First-principles data

Cd4ZnSeS4 (space group Cm), +1.2% uniaxial strain along [010]; Stillinger-Weber (force field); energy relative to the unstrained cell: 1.096 meV/atom; uniaxial stress, positive in tension: 1.200 GPa
simple cubic Bi (space group Pm-3m); DFT-PBEsol; volume: 33 Å³/atom [observed: Bi (R-3m): volume = 34.99 Å³/atom (4 K, diffraction)]